Calculated properties

Zr$_2$Ag in I4/mmm, No. 139 was studied in PET-OMat-S (machine-learned potential) (remark: without LO-TO splitting), where its ω$_{max}$(Γ) equals 193 cm^-1.
CsCl-type AuZn (at 10 GPa) was studied in PBEsol (remark: without LO-TO splitting), where its ω$_{max}$(Γ) equals 171 cm^-1.
Within PBEsol, half-Heusler HfNiSi (remark: without LO-TO splitting) is found to have an ω$_{max}$(Γ) of 311 cm^-1.
ordered Mg$_{0.5}$Hg$_{0.5}$Se in P3m1, No. 156 was studied in PBEsol (remark: without LO-TO splitting), where its ω$_{max}$(Γ) equals 270 cm^-1.
B2 W$_{0.5}$Mo$_{0.5}$ was studied in PBEsol (remark: without LO-TO splitting), where its ω$_{max}$(Γ) equals 188 cm^-1.
InGa$_2$AlP$_4$ in P$\bar{4}$m2, No. 115 was studied in PET-OMAD-S (machine-learned potential) (remark: without LO-TO splitting), where its ω$_{max}$(Γ) equals 433 cm^-1.
Experimentally, LaCuO2 (R-3m) has a highest zone-centre phonon of 652 cm⁻¹ (3-layer polytype, powder, Raman). Within LDA, delafossite LaCuO$_2$ in R$\bar{3}$m, No. 166 (remark: without LO-TO splitting) is found to have an ω$_{max}$(Γ) of 673 cm^-1.
Experimentally, SrO (Fm-3m) at ambient pressure has a highest zone-centre phonon of 224 cm⁻¹. Within PET-OMAD-S (machine-learned potential), rock salt SrO (at 9 GPa) (remark: without LO-TO splitting) is found to have an ω$_{max}$(Γ) of 241 cm^-1.